Computed values

compound & symmetry & case & experimental value & theory & mean atomic volume [Å3/atom] \\
\hline
Nb2TiMo & F-43m, #216 & - & - & GGA-PBEsol & 16.4 \\
Zn3STe2 & P6_3mc, #186 & - & - & GGA-PBEsol & 24.9 \\
Ba2GaVO6 & Fm-3m, #225 & - & - & DFT-LDA & 11.9 \\
Sr2HgO2Cl2 & C2/m & - & - & r²SCAN & 22.1 \\
monoclinic Ga2S3 & - & [010] axis strained uniaxially by -1% & unstrained Ga2S3 (Cc): volume 21.34 Å³/atom (294 K, diffraction) & PET-OMat-S (machine-learned potential) & 22.8 \\
rhombohedral MoS2 & - & - & volume 17.68 Å³/atom (diffraction) & DFT-LDA & 16.8 \\
W4GaGe & P4/mmm, #123 & - & - & GGA-PBEsol & 15.2 \\
In2Ga5As7 & R3m, #160 & - & - & HSE & 24.5 \\